Calculated properties

Crystal & Space group & System & Functional & Theoretical E_gap [eV] & measured \\
\hline
monoclinic HfO2 & P21/c & - & HSE06@PBE & 5.9 & band gap 5.7 eV (monoclinic) \\
Cu2SnS3 & Cc & (010) surface, 17.5 Å film & DFT (r2SCAN) & 0.2 & - \\
Cd2HfSiO6 & Cm & - & DFT-PBEsol & 1.9 & - \\
MoSeS & P-3m1 & atomically thin sheet, N = 4 layers & HSE06@PBE & 1.2 & MoSeS (Janus 1H monolayer, P3m1): optical gap 1.75 eV (monolayer, 77 K, photoluminescence) \\
(11-20) YAlO3 surface & R-3c & film 10.6 angstroms in thickness & HSEsol & 5.5 & - \\
alpha-PbO & P4/nmm & atomically thin sheet, layer number N = 1 & DFT (LDA) & 2.6 & bulk PbO (tetragonal, P4/nmm): band gap 1.9 eV (indirect) \\
SrCa2F6 & - & slab model of the (110) surface, slab thickness ca. 10 Å, Miller indices {111} in the underlying cubic lattice, H substitution at the outermost F positions & PBE0@PBE & 6.3 & - \\
(111) Pt surface & Fm-3m & film 11.5 angstroms in thickness & DFT-PBE & 0.0 & bulk Pt (Fm-3m): band gap 0 eV (a metal, no gap) \\
(100) Ba5P4 surface & Pnma & film 8.3 angstroms in thickness & DFT-PBEsol & 0.6 & - \\
(110) rutile-type SiO2 surface & - & film 8.8 angstroms in thickness & HSE06@PBE & 5.6 & bulk SiO2 (P42/mnm): optical gap 8.75 eV (single crystal, 290 K, optical absorption threshold) \\
GaYO3 & R-3c & - & LAK & 5.3 & - \\
(110) LiAg2Cd surface & P4/mmm & film 9.1 angstroms in thickness & PBE+D3(BJ) & 0.0 & - \\